DFT results

Formula  Symmetry  observed  Functional  Volume [A^3/atom]
KVWF6  Cm  -  r2SCAN+U  15.6
CsBiSe2  R-3m  -  r2SCAN+rVV10  33.5
Ca3NpN4  I4/mmm  -  DFT (r2SCAN)  14.6
BaMg  Pm-3m  -  DFT (r2SCAN)  42.0
CeZn3Al6  P-6m2  -  DFT (r2SCAN)  17.8
La3SmAl2  P2_1/m  -  DFT (r2SCAN)  29.9
CrPuO6  P4_2/m  -  r2SCAN+U  18.4
CoMnF6  R-3  -  DFT (r2SCAN)  11.5
Cs2LiVO4  Cmc2_1  volume = 19.02 Å³/atom (diffraction)  DFT (PBE)  19.8
CsRbZrF6  P3m1  -  DFT (r2SCAN)  18.5
rubidium auride  P6_3/mmc  RbAu (Pm-3m): volume = 34.64 Å³/atom (diffraction)  DFT (PBE)  56.0
MgAl2Se4  P3m1  -  hybrid DFT (HSE06)  23.8
barium zirconium sulfide  Cmc2_1  -  r2SCAN+rVV10  25.3
cubic cesium antimonide  Fm-3m  -  r2SCAN+rVV10  46.8
CaOs2Si2  I4/mmm  -  DFT (r2SCAN)  16.9
KSrBi  Pnma  -  r2SCAN+rVV10  41.0